Simulation summary

As2 Ba1 Hg1 Sr1 (Cmc21), with the lattice vectors of BaSrHgP2 | PET-OMat-S (machine-learned potential) | lowest zone-center optical phonon frequency (negative if imaginary) 49.90 cm⁻¹
NaO3 (sodium ozonide) (P21), uniaxially strained by -1% along [001] | GGA-PBEsol | lowest zone-center optical phonon frequency (negative if imaginary) 64.02 cm⁻¹
As3 Ga5 N2 (R3m) | MACE-MPA-0 (machine-learned potential) | lowest zone-center optical phonon frequency (negative if imaginary) 42.83 cm⁻¹
Au1 Ba1 F1 Se1 (P4/nmm) | SG4 | lowest zone-center optical phonon frequency (negative if imaginary) -51.64 cm⁻¹
ZnAl2GeO6 (P-3m1) | r2SCAN+D3(BJ) | lowest zone-center optical phonon frequency (negative if imaginary) 46.05 cm⁻¹
Nb1 O4 Sr2 (I4/mmm), at a pressure of 10 GPa | HSE | lowest zone-center optical phonon frequency (negative if imaginary) 112.3 cm⁻¹
As1 Au1 K1 Rb1 (Ama2) | r²SCAN | lowest zone-center optical phonon frequency (negative if imaginary) 42.22 cm⁻¹
Mg5 Ti3 (Pmmm), with the lattice vectors of Ti3In5 | r²SCAN | lowest zone-center optical phonon frequency (negative if imaginary) 147.8 cm⁻¹
Cu2CdSnSe3Te (Cm), -1.5% biaxial strain in the (010) plane | GGA-PBEsol | lowest zone-center optical phonon frequency (negative if imaginary) 41.12 cm⁻¹
ZrCoBi (F-43m), +1% uniaxial strain along [110] | GGA-PBEsol | lowest zone-center optical phonon frequency (negative if imaginary) 176.0 cm⁻¹ | mean phonon thermal conductivity κph at a temperature of 300 K 16.99 W/mK | average lattice thermal conductivity of the isotopically pure crystal at 300 K 17.31 W/mK; vs measured: unstrained ZrCoBi (F-43m): thermal conductivity 9 W/(m K) (polycrystal, 295 K, less the electrons' part)
Cu3 Se3 Te1 V1 (R3m) | PET-OMAD-S (machine-learned potential) | lowest zone-center optical phonon frequency (negative if imaginary) 68.53 cm⁻¹
Al2SnSe (I-42d) | GGA-PBEsol | lowest zone-center optical phonon frequency (negative if imaginary) 59.23 cm⁻¹